Simulation summary

Formula & Symmetry & Case & Method & Remark & Computed direct band gap [eV] & measured \\
\hline
SnSi$_{5}$ & Imm2, No. 44 & - & HSE06@PBE & - & 1.103 & - \\
moissanite-6H (silicon carbide) & - & relaxed from P63mc & HSE06@PBE & - & 4.159 & SiC (3C, F-43m): smallest direct gap = 6.0 eV (298 K) \\
strontium sulphide & Fm$\bar{3}$m, No. 225 & at the lattice parameters of CaS & GW (G₀W₀@PBE) & - & 3.815 & unstrained SrS (phase not stated): smallest direct gap = 4.83 eV (2 K, at X) \\
Sn$_{2}$Si$_{5}$Ge$_{7}$ & Imm2, No. 44 & Imm2 ordering, 43% unlike pairs & GGA-PBEsol & doubtful: the gap is so narrow that the bands may be crossed or inverted & 0.155 & - \\
Li4InVO6 & Cm & - & GGA-PBEsol & - & 2.625 & - \\
NaLi3C2O6 & C2/m & at 12 GPa & PBE+D3(BJ)+SOC & - & 4.503 & - \\
InAl$_{2}$P$_{3}$ & P3m1, No. 156 & under 2 GPa pressure & GW (G₀W₀@LDA) & - & 2.474 & - \\
K2NiF4-type strontium orthostannate & I4/mmm, No. 139 & - & GW (G₀W₀@PBE) & - & 4.557 & Sr2SnO4 (Cmce): optical gap = 4.6 eV (roughly, at an unstated temperature, by optical absorption) \\
Ba2ZrSnO6 & P4/mmm & -1.2% biaxial strain in the (110) plane & HSE06@PBE & - & 5.638 & unstrained BaZr0.5Sn0.5O3 (alloy, Pm-3m): band gap = 4.2 eV (UV-vis diffuse reflectance at room temperature) \\
ellisite (Tl$_{3}$AsS$_{3}$) & R3m, No. 160 & - & HSE06@PBE & - & 1.674 & - \\
ScTaPd$_{2}$Ge$_{2}$ & R3m, No. 160 & at the lattice parameters of ScTaPd$_{2}$Sn$_{2}$ & GW (G₀W₀@PBEsol) & - & 1.163 & - \\
La$_{2}$BiAlO$_{6}$ & Fm$\bar{3}$m, No. 225 & - & GGA-PBE & - & 1.087 & - \\
bismuth oxyselenide & I4/mmm, No. 139 & under uniaxial strain of +4.5% in the [001] direction, other dimensions fixed & HSE06@PBE & - & 2.201 & - \\
Al$_{3}$P$_{2}$As & P3m1, No. 156 & - & GW (G₀W₀@LDA) & - & 2.860 & - \\
Pb$_{2}$ZrHfO$_{6}$ & R3m, No. 160 & - & GW (G₀W₀@PBE) & - & 3.727 & - \\
Pb3Hf2SnO9 & Pm & - & HSE & - & 4.023 & - \\
Na$_{2}$NbBiO$_{6}$ & R3, No. 146 & - & GGA-PBE & - & 1.620 & - \\
CuTe$_{2}$Cl & - & nanosheet & HSE & - & 2.122 & - \\
SnGe$_{3}$Se$_{4}$ & Pm, No. 6 & -1.5% equibiaxial strain in (001) & PBE0 & - & 1.836 & - \\
germanium monotelluride & - & nanosheet, biaxial in-plane strain ε = +1% & r²SCAN & - & 1.086 & - \\
ScAlN$_{2}$ & C2/m, No. 12 & - & r²SCAN & - & 2.872 & - \\
Li$_{3}$ScAs$_{2}$Mo$_{2}$O$_{14}$ & P$\bar{1}$, No. 2 & at the lattice parameters of Li$_{3}$AlAs$_{2}$Mo$_{2}$O$_{14}$ & r2SCAN0 & - & 5.557 & - \\
ScGaN$_{2}$ & P4/mmm, No. 123 & +1% equibiaxial strain in (100) & HSEsol & - & 0.975 & - \\
KLiTa$_{2}$S$_{6}$ & R3, No. 146 & - & PBE0@PBE & - & 2.109 & - \\
HfSSe & P2/m, No. 10 & +3% equibiaxial strain in (100) & GW (G₀W₀@LDA) & - & 1.376 & - \\
AlIn$_{3}$N$_{4}$ & Imm2, No. 44 & - & DFT-LDA & - & 0.203 & - \\
Sc3In2AlN6 & P3m1 & - & GGA-PBE & - & 1.269 & - \\
In$_{3}$AlP$_{2}$As$_{2}$ & Pmm2, No. 25 & -1.5% equibiaxial strain in (001) & GGA-PBE & - & 0.391 & - \\
β-Si3N4 & P63/m & +2.25% uniaxial strain along [0001] & LDA (VWN) & - & 3.939 & unstrained Si3N4 (Fd-3m): band gap = 4.85 eV (powder, soft X-ray emission and absorption) \\
MoSSe & - & nanosheet & HSE06@PBE & - & 2.262 & - \\
hexagonal gallium(III) phosphide & - & uniaxial [11$\bar{2}$0] strain of +1% & GGA-PBEsol & - & 1.195 & GaP (P63mc): band gap = 2.19 eV (nanostructure, film, 10 K, photoluminescence excitation) \\
rock-salt PbTe & Fm-3m & - & DFT-LDA & - & 0.530 & smallest direct gap = 0.32 eV (rocksalt, 300 K, direct) \\